With vdW-DF3-opt1, we obtain for hafnium(IV) oxide (Pbca) a me* of 0.92 m₀.
With PBEsol+DMFT, we obtain for CuS2C2O6F6 (P-1) (-1.5% uniaxial strain along [010], other dimensions held) a long-time d-shell moment in the paramagnet (maximum over sites) of 0.952 μB and a maximum instantaneous local moment of a d shell of 0.982 μB.
With BEEF-vdW, we obtain for AuAg (I41/amd) (started as I41/amd) a second-order elastic constant C13 of 87.42 GPa, a second-order elastic constant C33 of 112.5 GPa, a second-order elastic constant C44 of 37.85 GPa, a ν_VRH of 0.381, an isotropic aggregate VP of 3.063 km s⁻¹ and a transverse acoustic velocity vT in polycrystalline form of 1.344 km s⁻¹.
Measurements on P (Cmce) find a volume of 19.03 Å³/atom (293 K, diffraction). With vdW-DF-C09, we obtain for P (P42/mnm) a V/N of 17.2 A^3/atom.
Calculations on Ni8AuPtV2 (P-4m2) with rVV10 yield an electronic density of states near the Fermi level (within about 0.4 eV) of 1.050 states/eV per atom.
Calculations on Ca4Bi2O (I4/mmm) (+1.5% uniaxial strain along [100]) with HSE12 yield a calculated electronic band gap of 1.66 eV.
Calculations on SnAgRhTi (F-43m) with BLYP yield a V/N of 18.1 A^3/atom.
With WC, we obtain for RuNbGe (P-6m2) (remark: without LO-TO splitting) a top zone-centre optical mode of 280 cm^-1.
Calculations on CuPtF6 (P-1) with r2SCAN (remark: doubtful) yield an orientationally averaged effective hole mass (harmonic average) of 8.359 m₀.
Calculations on BiIn2Te (P4/mmm) with HISS yield a minimum optical phonon frequency ω_min at the Γ point (imaginary modes negative) of 17.02 cm^-1.
Calculations on Ni5Fe3Mn2 (P4/mmm) with PBEsol yield a transverse acoustic velocity vT in polycrystalline form of 3.547 km s⁻¹ and a Debye temperature derived from elastic moduli of 534.0 K.
With HSE06, we obtain for Rb2SiH6 (Fm-3m) (-1% biaxial strain in the (111) plane) a calculated smallest direct gap of 3.600 eV, an orientationally averaged effective hole mass (harmonic average) of 1.426 m₀, a strain energy Es of 0.418 meV/atom and an average in-plane stress (σxx + σyy)/2 (tensile > 0) of -0.355 GPa.